Calculated properties

* cubic ordered Sn0.25Si0.75C in #215: PBE+rVV10L hole effective mass (harmonic mean over directions) 0.598 m_e
* ZrTiO4 in P2/c: rigid-ion Morse (force field) cell volume per atom 13 A^3/atom
* CoRh in P4/mmm, (110) surface, 5.6 Å film: DFT-LDA (remark: doubtful: it includes the strain energy of another functional's geometry) γ_surf 3.2 J m⁻²
* WMoGe2Si2 in Cmmm: DFT (PBE) cell volume per atom 15 A^3/atom
* (110) chalcopyrite CuInTe2 surface, 6.5 Å film: DFT (PBEsol) EA 4.6 eV
* HfTiSi4 in C2/m: r2SCAN meta-GGA (remark: doubtful: it includes the strain energy of another functional's geometry) ΔEf -0.5 eV per atom
* InGaTe2 in P4/mmm, neutral Ga vacancy, 32-atom cell, from the pure elements: DFT (PBEsol) (remark: doubtful: it includes the strain energy of another functional's geometry) E_f 0.7 eV
* rhombohedral ordered Si0.5Ge0.25Sn0.25 in #160, substitutional B impurity at the Si site (next to 1 Ge and 3 Sn), 1 in 14: r2SCAN meta-GGA a 4.040 Å, unit-cell parameter c 19.98 Å, average distance from the impurity site to the 4 nearest atoms 2.231 Å, volume change per atom -3.037 %
* hexagonal TaWS2Se2 in #187, neutral Se self-interstitial, 24-atom cell, from the pure elements: DFT-LDA (remark: doubtful: it includes the strain energy of another functional's geometry) E_f 2.1 eV
* hexagonal Sc2CO in #187: DFT (PBE) (remark: doubtful: it includes the strain energy of another functional's geometry) ΔEf -1.8 eV per atom
* Bi3Te2Se in P3m1, neutral Se vacancy (site 2 of 2), 36-atom cell: PBE+D3(BJ) calculated electronic gap between occupied and empty levels 0.151 eV
* monoclinic ordered Ga0.75Al0.25N in #6: PET-OMAD-S (machine-learned potential) cell volume per atom 11 A^3/atom
* rhombohedral MgCd2Zn2Te5 in #160: PET-OMat-S+D3(BJ) (machine-learned potential) cell volume per atom 32 A^3/atom
* B-Nb2O5 in C2/c: HSE06@PBE calculated largest spacing between adjacent energy levels near the Fermi level 4.444 eV, calculated electronic gap between occupied and empty levels 4.444 eV; vs experimental value: Nb2O5 (phase not stated): band gap = 3.4 eV (n-type)
* monoclinic WTeSe in #12, nanosheet, 2 layers: PBE+D3(BJ) cleavage energy Ecl 0.6 J m⁻²
* (110) orthorhombic AgCdIn surface in #69, 7.0 Å film: AM05 (remark: doubtful: it includes the strain energy of another functional's geometry) γ_surf 0.8 J m⁻²
* (11-20) trigonal ordered Ga0.5In0.5Sb surface in #156, 8.8 Å film: DFT (PBE) ionisation energy 4.7 eV
* (11-20) hexagonal ordered Zr0.5Ti0.5N surface in #187, 9.2 Å film: r2SCAN meta-GGA WF 3.7 eV
* L21 TiCo2Sn: DFT (PBE) average vF 3.302 10⁵ m/s, maximum local spin moment 1.052 μB; vs experimental value: ordered moment = 1.03 μB (for Co, Moment per Co)
* β-Si3N4 in P63/m, (0001) surface, 4.4 Å film: DFT (PBEsol) calculated Eg 1.3 eV; vs experimental value: bulk Si3N4 (amorphous): band gap = 5.0 eV (stoichiometric)
* orthorhombic ordered Ta0.5Nb0.5N in #25, substitutional C impurity at the N site (next to 4 Nb and 2 Ta), 12.5% C: DFT (PBEsol) a 2.859 Å, cell length b 2.941 Å, unit-cell parameter c 5.097 Å, average distance from the impurity site to the 6 nearest atoms 2.214 Å, volume change per atom 0.576 %
* hexagonal TiNbAlC in #187, substitutional N impurity at the C site, 12.5% N: rev-vdW-DF2 N(E) within ~0.4 eV of EF 0.361 states/eV per atom
* (10-10) delafossite CuInO2 surface, 5.8 Å film: DFT (PBE) γ_surf 1.2 J m⁻²
* (110) cubic CaSO4 surface in #216, 6.0 Å film: DFT (PBE) ionisation energy 7.4 eV
* (10-10) trigonal Al6As5P surface in #157, 6.0 Å film: SCAN ionisation energy 5.7 eV
* LiAuAsCl in Pmmn, (010) surface, 14.3 Å film: DFT (PBE) N(E) within ~0.2 eV of EF 0.157 states/eV per atom
* (100) orthorhombic WPtNi surface in #44, 5.4 Å film: DFT (PBE) (remark: doubtful: it includes the strain energy of another functional's geometry) γ_surf 2.7 J m⁻²
* zinc-blende ZnS in F-43m, (110) surface, 11.4 Å film: DFT (PBEsol) average nearest-neighbor distance 2.281 Å, separation of the film's two opposite outermost atomic planes 9.773 Å, minimum interatomic distance 2.247 Å
* orthorhombic WS2 in #31: rev-vdW-DF2 (remark: doubtful: it includes the strain energy of another functional's geometry) ΔEf -0.8 eV per atom; vs experimental value: WS2 (C7, P63/mmc): formation enthalpy = -259.4 kJ/mol (298.15 K)
* (010) monoclinic ordered Hf0.25Ti0.75N surface in #12, 7.7 Å film: PW91 N(E) within ~0.2 eV of EF 0.568 states/eV per atom
* (11-20) trigonal ordered Sc0.5Al0.5N surface in #156, 6.7 Å film: WC ionisation energy 4.2 eV
* Hf2As2BrI in Pmm2: PBE+D3(BJ) N(E) within ~0.2 eV of EF 0.096 states/eV per atom